Computed values

Mo2N (P42/mnm) by DFT-PBEsol → density of electronic states g(E) within roughly 0.2 eV on either side of the Fermi level 0.708 states/eV per atom
Hf2OsSi2 (C2/m) by DFT-PBEsol → density of electronic states g(E) within roughly 0.2 eV on either side of the Fermi level 0.385 states/eV per atom
orthorhombic As₃CsMg₂Pb₂ (#47), on the lattice of CsMg2Cd2As3 by DFT (r2SCAN) → density of electronic states g(E) within roughly 0.2 eV on either side of the Fermi level 0.142 states/eV per atom
L12 Fe₃Ga (#221), -0.75% uniaxial strain along [111] by MN15-L → density of electronic states g(E) within roughly 0.2 eV on either side of the Fermi level 0.598 states/eV per atom, mean magnitude of the group velocity on the Fermi surface 3.594 10⁵ m/s, spin polarization P close to the Fermi level -47.51 %, highest spin moment of any atom 2.728 μ_B; vs observed: unstrained Fe3Ga (Fm-3m): ordered moment = 2.5 μB (for Fe)
orthorhombic Ga₃NiY₄ (#44) by DFT-PBEsol → density of electronic states g(E) within roughly 0.2 eV on either side of the Fermi level 0.877 states/eV per atom
Ag5Pd3Al (Imm2), -1.2% biaxial strain in the (010) plane by OFR2 → density of electronic states g(E) within roughly 0.2 eV on either side of the Fermi level 0.286 states/eV per atom
PtAuAg2 (R-3m), +1.2% uniaxial strain along [0001] by DFT-PBEsol → density of electronic states g(E) within roughly 0.2 eV on either side of the Fermi level 0.338 states/eV per atom, mean magnitude of the group velocity on the Fermi surface 9.586 10⁵ m/s, σ (uniaxial, tension positive) 2.078 GPa
tetragonal FeMn₄N₂Ti₂V (#139) by TASK (remark: doubtful) → density of electronic states g(E) within roughly 0.2 eV on either side of the Fermi level 0.309 states/eV per atom, spin polarization P close to the Fermi level -42.07 %, highest spin moment of any atom 3.121 μ_B
orthorhombic NiPtTi (#74), at 4.5 GPa by DFT-PBEsol → density of electronic states g(E) within roughly 0.2 eV on either side of the Fermi level 0.561 states/eV per atom
Al2Pt3Cu2 (R3m) by DFT-PBEsol (remark: doubtful) → density of electronic states g(E) within roughly 0.2 eV on either side of the Fermi level 0.361 states/eV per atom
cubic PbW₃ (#223) by DFT (r2SCAN) → density of electronic states g(E) within roughly 0.2 eV on either side of the Fermi level 0.567 states/eV per atom
Sn3Zn2Te5 (R-3m), at 6 GPa by DFT-PBEsol → density of electronic states g(E) within roughly 0.2 eV on either side of the Fermi level 0.221 states/eV per atom
monoclinic Ga₂Te₅ (digallium pentatelluride) (#12) by BLYP → density of electronic states g(E) within roughly 0.2 eV on either side of the Fermi level 0.436 states/eV per atom
tetragonal Ag₂MoPt₄Ti (#115), on the lattice of TiMoCo4Ag2 by DFT (r2SCAN) → density of electronic states g(E) within roughly 0.2 eV on either side of the Fermi level 1.015 states/eV per atom
Nb5MnAu4 (P4/mmm) by HISS → density of electronic states g(E) within roughly 0.2 eV on either side of the Fermi level 0.506 states/eV per atom
trigonal S₃Se₃SnTi₂ (#156), -1% uniaxial strain along [1-100] by rev-vdW-DF2 → density of electronic states g(E) within roughly 0.2 eV on either side of the Fermi level 0.203 states/eV per atom, strain energy per atom 0.835 meV per atom, σ (uniaxial, tension positive) -1.101 GPa